First-principles data

* cubic cadmium(II) selenide (F-43m): PBE+D3(BJ) incompressibility 51 GPa [observed: CdSe (P63mc): bulk modulus 53.4 GPa]
* GaIn7N8 (Pmm2): SevenNet-0 (machine-learned potential) lowest ω_opt(Γ) (< 0 if imaginary) 75.93 cm^-1
* AlLaO6ScY (R3), +2.4% isotropic strain within the (10-10) plane: r2SCAN (remark: doubtful) hole eff. mass (directional harmonic avg.) 1.773 m_0
* AsFeRe (P-62m), pressurized to 7.5 GPa: PBE relative volume change -2.785 %
* Si4Ti3V (Pmmm), uniaxial [100] strain of +2.4%, laterally clamped: PBE density of states within about 0.2 eV of the Fermi energy 0.661 states/eV per atom
* Zr2N2O (P1), -3% uniaxial strain along [001]: CHGNet 0.3.0 (machine-learned potential) average volume per atom 13 A^3/atom
* NbVW2 (C2/m): SevenNet-l3i5 (machine-learned potential) polycrystalline transverse sound velocity 2.039 km s⁻¹, elastic Debye temperature θD 273.1 K
* GeSi2O6 (C222), -1.5% biaxial strain in the (001) plane: PBEsol length of lattice vector a 5.066 Å, unit-cell edge length b 8.913 Å, lattice constant c 5.773 Å, volumetric mass density 2.864 g/cc, nearest-neighbor distance averaged over all atoms 1.627 Å, minimum distance from Si to its nearest neighbors 1.611 Å